First-principles data

Q: What does PW91 give for rock-salt scandium mononitride (Fm-3m, cubic) (+1.2% biaxial strain parallel to (001))?
A: The volume is 11.7 Å³/atom.
Measurements on unstrained ScN (Fm-3m) find a volume of 11.39 Å³/atom (diffraction).

Q: What does DFT (PBEsol) give for hafnium titanate (Pc, monoclinic) (-1.5% biaxial strain parallel to (010))?
A: The lattice constant a is 4.768 Å, the lattice constant b is 5.351 Å, the lattice constant c is 4.902 Å, the density is 7.743 g/cm³, the mean distance to the nearest neighbour is 1.905 Å and the shortest distance from Ti to its first shell of neighbours is 1.825 Å.
In the lab, unstrained HfTiO4 (Pbcn) shows a density of 7.21 g/cm³.